LiAsSe2 (Cc)
functional: HSE
theoretical least direct gap: 1.39 eV
density: 4.40 g/cm³
energy above competing phases: -5 meV/atom
lab value: band gap 1.06 eV (powder)